DFT results

At the MACE-MPA-0 (machine-learned potential) level, Ga1 Rh2 V1 (I4/mmm) (remark: without LO-TO splitting) shows a top zone-centre optical mode of 190 cm⁻¹.
At the MACE-MPA-0 (machine-learned potential) level, Cd2 Pb8 S5 Se1 Te4 (Cm) shows an enthalpy of formation of -0.46 eV per atom.
According to DFT-HSE06, Cd3 S1 Te4 Zn2 (Cm) has a CBM effective mass of 0.12 m₀.
At the DFT (LDA) level, Co1 Cu1 Ir1 Ti1 (Pmmm) (remark: doubtful: it includes the strain energy of another functional's geometry) shows an enthalpy of formation of -0.41 eV per atom.
According to DFT-r2SCAN, PbGe3Te4 (Pm-3m) has an enthalpy of formation of -0.06 eV per atom.
At the PET-OMat-S (machine-learned potential) level, As2 Ni3 Te2 (C2/m) shows a lowest zone-centre optic mode frequency (negative when imaginary) of 64.61 cm⁻¹.
According to BLYP, La4PdAg3 (Pmm2) (-0.75% biaxial strain in the (001) plane) has a density of states within about 0.2 eV of the Fermi energy of 1.018 states/eV per atom.
According to PET-OMat-S (machine-learned potential), Cu3 Sb1 Se4 (I-42m) (under uniaxial strain of -1% in the [001] direction) has a volume of 23.2 Å^3/atom. In experiments on unstrained Cu3 Sb1 Se4 (I-42m), the volume is 22.59 Å³/atom (diffraction).